silver monofluoride (P6$_3$/mmc, hexagonal) by r2SCAN => cell volume per atom 14 Å³ per atom; vs experiment: AgF (Fm-3m): volume 14.89 Å³/atom (diffraction)
potassium platinum oxide (K$_2$PtO$_2$) (Immm, orthorhombic) by r2SCAN+rVV10 => cell volume per atom 16 Å³ per atom
Ca$_3$AsN (Pnma, orthorhombic) by r2SCANh => cell volume per atom 21 Å³ per atom; vs experiment: volume 21.45 Å³/atom (diffraction)
ilmenite cadmium metastannate by r2SCANh => cell volume per atom 13 Å³ per atom
Sr2PbCdCl8 (R-3m) by vdW-DF3-opt2 => cell volume per atom 29 Å³ per atom
Na$_3$MgSbO$_5$ (C2/m, monoclinic) by r2SCAN => cell volume per atom 11 Å³ per atom
Mg2Ni3Ga (P-3m1) by r2SCAN => cell volume per atom 13 Å³ per atom
CaCuBi intermetallic (P6$_3$mc, hexagonal) by HSE06 => cell volume per atom 25 Å³ per atom
Na2IrO4 (C2/c) by r2SCAN+rVV10 => cell volume per atom 13 Å³ per atom
ThIn intermetallic (I4$_1$/amd, tetragonal), spin-paired calculation by r2SCAN => cell volume per atom 30 Å³ per atom; vs experiment: ThIn (Pbcm): volume 29.22 Å³/atom (diffraction)
copper magnesium nickel oxide (CuMg$_2$Ni$_3$O$_6$) (Cm, monoclinic) by r2SCAN => cell volume per atom 9 Å³ per atom
FeP2O6 (I-42m) by r2SCAN+U => cell volume per atom 20 Å³ per atom; vs experiment: FeP2O6 (C2/c): volume 12.09 Å³/atom (295 K, diffraction)
SrCl2·2H2O (C2/c) by r2SCAN+rVV10 => cell volume per atom 13 Å³ per atom; vs experiment: volume 13.43 Å³/atom (300 K, diffraction)
SiP$_2$ON$_4$ (Pbam, orthorhombic) by r2SCAN => cell volume per atom 10 Å³ per atom
Li$_2$CoBr$_2$Cl$_2$ (Imma, orthorhombic) by r2SCAN+rVV10 => cell volume per atom 21 Å³ per atom
K2FeIO6 (Fm-3m) by PBE => cell volume per atom 13 Å³ per atom